DFT results

Calculations on Si₄CGe₃ in P3m1, no. 156 with DFT-r2SCAN yield an energy of formation of 0.29 eV/atom.
Calculations on Au₃Mg₄ in I4/mmm, no. 139 with EAM (force field) (remark: doubtful: it relaxed to a cell whose proportions differ from the given one's by over 8%) yield a lowest optical phonon at the zone centre (negative if imaginary) of 60.03 cm⁻¹.
Calculations on Bi₂O₂S in Pnnm, no. 58 with DFT-HSE06 yield a longest distance from S to its first shell of neighbours of 3.903 Å.
With DFT-r2SCAN, we obtain for NbCo₂Cu₃Al₂ in P3m1, no. 156 (using the NbIr₂Cu₃Al₂ cell parameters) a calculated band gap of 0.00 eV.
In the lab, CS14 (R-3m) shows a volume of 25.30 Å³/atom (diffraction). With r2SCAN+rVV10, we obtain for CS₁₄ in R-3m, no. 166 a volume of 25.4 Å³/atom.
With DFT (LDA), we obtain for MoSeTe in Pm, no. 6 (remark: doubtful: it includes the strain energy of another functional's geometry) an energy of formation of -0.41 eV/atom.
Calculations on ErZr₂Ga₄ in I4/mmm, no. 139 with DFT-PBEsol yield a calculated band gap of 0.00 eV.
With MACE-MPA-0 (machine-learned potential), we obtain for Pt₃AlNi₄ in Pmm2, no. 25 a volume of 13.2 Å³/atom.
Calculations on RuIn₃ in P4₂/mnm, no. 136 with DFT-HSE06 yield a calculated band gap of 0.57 eV.
Calculations on Ni₈N in Fm-3m, no. 225 with MACE-MPA-0 (machine-learned potential) yield a longitudinal speed of sound in a polycrystal of 6.232 km/s, a transverse speed of sound in a polycrystal of 3.131 km/s and an elastic Debye temperature of 479.5 K.
With DFT-r2SCAN, we obtain for Ag₅NO₄Se in P4/nmm, no. 129 a volume of 14.7 Å³/atom.
Calculations on Sr₃Ca₃HfO₈ in C2/m, no. 12 (uniaxial strain ∥ [001]: -1%) with DFT-HSE06 yield a calculated smallest direct gap of 5.530 eV, an energy relative to the unstrained cell of 0.861 meV/atom and a uniaxial stress, positive in tension of -1.582 GPa.
Calculations on V₄CrCo₃ in P4/mmm, no. 123 ((001) in-plane biaxial strain of +2%, no out-of-plane cell relaxation) with DFT-PBEsol yield a calculated band gap of 0.00 eV.
Calculations on W₂Si₃Ge in Amm2, no. 38 (uniaxial strain ∥ [100]: +1.2%) with DFT-PBEsol yield a volume of 13.9 Å³/atom.
Calculations on BeZnTe₂ in Pm, no. 6 (Pm ordering, 58% unlike pairs) with DFT-r2SCAN yield a mean electron mass of 0.40 m_e.
Calculations on MgCd₂Sn₂S₅ in R-3m, no. 166 with DFT (LDA) (remark: doubtful: it includes the strain energy of another functional's geometry) yield an energy of formation of -0.73 eV/atom.